{"compound": "Na₂SnHfO₄", "space_group": "Cm, monoclinic", "system": "on the lattice of Cu2SnHfO4", "method": "revTPSS", "theoretical min. direct gap [eV]": 1.328}
{"compound": "AgScO2", "space_group": "P63/mmc", "method": "PBE", "theoretical min. direct gap [eV]": 2.803}
{"compound": "BiInSb₂Te₆", "system": "sheet", "method": "PBE", "remark": "doubtful", "theoretical min. direct gap [eV]": 0.750}
{"compound": "half-Heusler TiCoAs", "system": "at 2.5 GPa", "method": "HSE06", "theoretical min. direct gap [eV]": 2.841}
{"compound": "yttrium sesquichloride", "space_group": "C2/m, monoclinic", "system": "+1.2% biaxial strain in the (001) plane", "method": "HSE06@PBE", "theoretical min. direct gap [eV]": 1.375, "experiment": "Y2Cl3 (C2/m): optical gap = 1.14 eV (at room temperature, from optical reflectance, on a pressed powder)"}
{"compound": "Cs₄ZnCl₆", "space_group": "Im3̄m, cubic", "system": "at 1.5 GPa", "method": "PBE0@PBE", "theoretical min. direct gap [eV]": 6.213}
{"compound": "Bi2Te2S", "system": "sheet, +4% biaxial strain in its plane", "method": "GLLB-SC", "theoretical min. direct gap [eV]": 1.650}
{"compound": "La₂SSe₂", "space_group": "P6̄m2, hexagonal", "system": "+2.4% biaxial strain in the (10-10) plane", "method": "GW (G0W0@PBE)", "theoretical min. direct gap [eV]": 2.474}
{"compound": "SnSiO₄", "space_group": "C2, monoclinic", "method": "PBEsol", "theoretical min. direct gap [eV]": 2.406}
{"compound": "SiSn", "space_group": "P6₃mc, hexagonal", "method": "HSE06", "theoretical min. direct gap [eV]": 0.779}
{"compound": "GeSi₅", "space_group": "Pmma, orthorhombic", "system": "-0.8% uniaxial strain along [010]", "method": "HSE06@PBE", "theoretical min. direct gap [eV]": 1.202}
{"compound": "Cs2ClBr", "space_group": "P4/mmm", "system": "+3% biaxial strain in the (001) plane", "method": "HSE06", "theoretical min. direct gap [eV]": 5.756}
{"compound": "CdHgZn₂Se₄", "space_group": "P3m1, trigonal", "system": "on the lattice of CdHgZn2S4", "method": "LDA", "theoretical min. direct gap [eV]": 0.465}
{"compound": "wurtzite BeTe", "space_group": "P63mc", "system": "+1.5% biaxial strain in the (0001) plane, other dimensions held", "method": "GLLB-SC", "theoretical min. direct gap [eV]": 3.855, "experiment": "unstrained BeTe (zinc blende, F-43m): smallest direct gap = 4.1 eV (300 K, optical reflection)"}
{"compound": "LiF", "space_group": "Fm-3m", "system": "at 10 GPa", "method": "PBE0@PBE", "theoretical min. direct gap [eV]": 13.56, "experiment": "LiF (Fm-3m) at ambient pressure: band gap = 13.6 eV (direct)"}
{"compound": "Ge₂Sc₂S₂Te₃", "space_group": "Cm, monoclinic", "system": "at 1.5 GPa", "method": "HSE06", "theoretical min. direct gap [eV]": 1.126}
{"compound": "PbSrZr₂O₆", "space_group": "Amm2, orthorhombic", "method": "r2SCAN", "theoretical min. direct gap [eV]": 4.068}
{"compound": "Mg₅SnO₆", "space_group": "Cm, monoclinic", "method": "HSE06@PBE", "theoretical min. direct gap [eV]": 3.318}
{"compound": "hafnium oxide", "space_group": "P4₂/nmc, tetragonal", "system": "-3.6% biaxial strain in the (001) plane", "method": "HSE06@PBE", "theoretical min. direct gap [eV]": 6.442, "experiment": "unstrained HfO2 (phase not stated): smallest direct gap = 5.9 eV"}
{"compound": "RbNaH₂O₂", "space_group": "Pm, monoclinic", "method": "GW (G0W0@PBE)", "theoretical min. direct gap [eV]": 5.266}
{"compound": "PbSi₇C₈", "space_group": "P3m1, trigonal", "method": "HSE06@PBE", "theoretical min. direct gap [eV]": 1.689}
{"compound": "tungsten ditelluride", "space_group": "R3m, rhombohedral", "method": "PBE0@PBE", "theoretical min. direct gap [eV]": 2.301}
{"compound": "hexagonal La2O3", "space_group": "P-3m1", "system": "+2% uniaxial strain along [0001]", "method": "LDA", "theoretical min. direct gap [eV]": 3.811, "experiment": "La2O3 (C-form, Ia-3): optical gap = 5.6 eV (film, onset of strong absorption, UV absorption edge)"}
{"compound": "scandium tantalate", "space_group": "P4̄m2, tetragonal", "system": "on the lattice of LuTaO4", "method": "GW (G0W0@PBE)", "theoretical min. direct gap [eV]": 4.312}